DFT results

Within DFT (r2SCAN), Mg18Zn8WO27 [R-3m, no. 166] is found to have a formation energy per atom of -2.41 eV per atom. Within DD-r2SCANH with spin-orbit coupling, Ca3TeO6 [R-3, no. 148] is found to have an Eg^dir − Eg (DD-r2SCANH) of 0.32 eV. Within DFT (r2SCAN), Ta4Os [I4/m, no. 87] is found to have an adsorption energy E_ads of H at the r2SCAN level of -1.19 eV. Within r2SCAN+rVV10, the (1 1 0) surface of AgCdGaTe3 [Cc, no. 9] is found to have a surface formation energy of 0.43 J m-2. An interstitial C atom (C_i) in Zr3GaO [Cmcm, no. 63] was studied in DFT (r2SCAN) (remark: with the framework broken), where its Eb of one added C atom equals 0.11 eV. Within RPA, on RPBE's structures, the (0 1 0) surface of CaYNi [Cmcm, no. 63] (sites: 1) is found to have a ΔE_ads of CH3 at the RPA level of 0.38 eV. A neutral N monovacancy (V_N) in Ti3AsN [Cmcm, no. 63] (N-rich) was studied in DFT (r2SCAN), where its formation energy E_f equals 3.98 eV. Ni3PtSb8 [P2/m, no. 10] was studied in DFT (r2SCAN), where its crystal density equals 8.52 g/cm^3, its E_compound − E_competing phases equals 7 meV/atom, its cohesion energy equals 3.60 eV per atom and its N(EF) equals 0.40 per eV per atom. Within r2SCAN+rVV10, the (2 1 1) surface of Zr3As [P42/n, no. 86] is found to have a work function of 3.89 eV. Within hybrid DFT (HSE06), Ag2ZnSnS4 [I-4, no. 82] is found to have a formation energy per atom of -0.51 eV per atom. AgInTeSe [Cc, no. 9] was studied in hybrid DFT (HSE06), where its theoretical VBM–CBM gap equals 0.92 eV. Within DFT (r2SCAN), YNb15B16 [Cmm2, no. 35] is found to have a modulus of rigidity of 196 GPa and an elastic modulus of 469 GPa. Within DFT (r2SCAN), the (0001) surface of BiAs [R3m, no. 160] is found to have a surface formation energy of 0.32 J m-2. Within DFT (r2SCAN), a neutral C monovacancy (V_C) in Sm2Mo2C3 [P21/c, no. 14] (C-rich) is found to have a formation energy E_f of 1.97 eV. Ga2Si2O7 [P21/c] was studied in DD-r2SCANH with spin-orbit coupling, where its theoretical VBM–CBM gap equals 7.80 eV. Within r2SCAN+rVV10, Sr4Se3 [R-3m, no. 166] is found to have a formation energy per atom of -2.00 eV per atom. Within DFT (r2SCAN), GdCo3B2 [P6/mmm] (remark: the magnetic order is undecided) is found to have a magnetic moment of 0.00 μ_B/atom. When it is measured, the net moment is 1.09 μB/atom (extrapolated to 0 K and infinite field, at 4.2 K, by magnetometry, on a polycrystal). Within the study of a defect (r2SCAN, against HSE06's band edges), a Rh atom occupying a Ti lattice site (Rh_Ti) in Ti2Sn3O10 [Cmm2, no. 35] is found to have a ΔEf of the defect at midgap under optimal growth conditions for its formation of 0.31 eV. ScZr8Nb7C16 [P-1, no. 2] was studied in DFT-PBEsol, where its volume per atom equals 11.8 Å³/atom. Within DFT (r2SCAN), a neutral Co monovacancy (V_Co) in CrMnCoSi [F-43m, no. 216] (Co-rich) is found to have a formation energy E_f of 0.56 eV. The (010) surface of SrAg2GeS4 [I222] was studied in DFT (r2SCAN), where its E_vac − E_VBM equals 5.54 eV. NaTi2SbO6 [P4mm] was studied in DFT (r2SCAN), where its formation energy per atom equals -2.62 eV per atom. The (100) surface of Na3SF [Pnma] was studied in r2SCAN+rVV10, where its surface formation energy equals 0.47 J m-2. Bi5Fe2O12 [C2/m, no. 12] was studied in r2SCAN+rVV10, where its max. atomic moment equals 3.41 Bohr magnetons, its magnetisation μ0M equals 0.00 T, its magnitude of the spin polarisation P at the Fermi energy equals 0.00 % and its FM stabilisation energy against the most favourable competing order equals -17 meV per magnetic atom. Within r2SCAN, against HSE06's band edges, a Sb atom occupying a Ti lattice site (Sb_Ti) in LN-type ZnTiO3 is found to have a position of the defect's donor level below E_CBM of 0.89 eV, an energy of the defect's acceptor level (E_VBM = 0) of 3.68 eV and a distance of the deepest charge transition level from the closer band edge of 0.89 eV. Within r2SCAN+D4, the (0001) surface of rhombohedral Sb2Te3 is found to have a surface formation energy of 0.13 J m-2. Li3FeCr2O6 [C2/m, no. 12] was studied in DFT (r2SCAN), where its formation energy per atom equals -2.25 eV per atom. Zn35VO36 [P3m1, no. 156] was studied in DFT (r2SCAN) (remark: the magnetic order is undecided), where its max. atomic moment equals 1.47 Bohr magnetons, its magnetisation μ0M equals 0.03 T, its magnitude of the spin polarisation P at the Fermi energy equals 2 % and its FM stabilisation energy against the most favourable competing order equals 4 meV per magnetic atom. TlAg15Ga16Se24S8 [P1] was studied in r2SCANh, where its magnetic moment equals 0.00 μ_B/atom. Within RPBE, the (0001) surface of Zr5As2Te4 [R-3m, no. 166] is found to have a DFT (RPBE) adsorption energy for H* of 0.89 eV, a DFT (RPBE) adsorption energy for N* of 1.51 eV and a difference in energy of adsorption (H minus N) at the GGA-RPBE level of -0.62 eV. BaMg4Ge3 [P4/mmm, no. 123] was studied in r2SCAN+rVV10, where its formation energy per atom equals -0.49 eV per atom. Within DFT (r2SCAN), the (0 1 0) surface of La2InTe [Cmcm, no. 63] is found to have a work function of 3.25 eV.